Within DFT-PBEsol, VCoGe (P4/nmm) is found to have an average volume per atom of 14.1 Å3/atom. Within DFT-r2SCAN, K$_2$SnHfSe$_4$ (#2) is found to have an average volume per atom of 27.7 Å3/atom. Ba$_3$Ag$_3$AuIn$_2$ (#8) ((100)-plane biaxial strain: +1%) was studied in PET-OMat-S (machine-learned potential), where its average volume per atom equals 31.4 Å3/atom. TiNb4Mo (F-43m) was studied in DFT-HSE06, where its average volume per atom equals 17.9 Å3/atom. Within DFT-PBEsol, KHg$_4$Bi$_3$ (#123) is found to have an average volume per atom of 31.5 Å3/atom. KLiNb$_2$O$_6$ (#146) was studied in SevenNet-0 (machine-learned potential), where its average volume per atom equals 15.7 Å3/atom. InAl$_7$As$_7$P (#8) ((100)-plane biaxial strain: +3%) was studied in DFT-r2SCAN, where its average volume per atom equals 24.2 Å3/atom. MoCr$_3$Al$_2$C$_2$ (#156) ((10$\bar{1}$0)-plane biaxial strain: +1%) was studied in DFT-PBEsol, where its average volume per atom equals 11.5 Å3/atom. Sc$_3$GaAl$_4$N$_8$ (#8) ((010)-plane biaxial strain: -1%) was studied in DFT-PBEsol, where its average volume per atom equals 11.7 Å3/atom. LiCdCl3 (C2/m) was studied in r2SCAN+D3(BJ), where its average volume per atom equals 24.4 Å3/atom. Within DFT-PBEsol, Cs$_2$BaPb$_2$Te$_4$ (#12) is found to have an average volume per atom of 42.4 Å3/atom. Within PET-MAD-S 1.6 (machine-learned potential), CaLa3Pt2Si2 (Cm) is found to have an average volume per atom of 25.3 Å3/atom. FeNi3 (P4/mmm) was studied in DFT-r2SCAN (remark: not the ground state; doubtful), where its average volume per atom equals 10.8 Å3/atom. As measured, FeNi3 (Pm-3m) has a volume of 11.14 Å³/atom (diffraction). Within rev-vdW-DF2, MoCl6 (P-31m) (at 2 GPa) is found to have an average volume per atom of 22.1 Å3/atom. TiTa2Mo (P4/mmm) was studied in EAM (force field), where its average volume per atom equals 17.2 Å3/atom. Within rVV10, TaNbS$_4$ (#164) ((0001)-plane biaxial strain: -2%) is found to have an average volume per atom of 19.2 Å3/atom.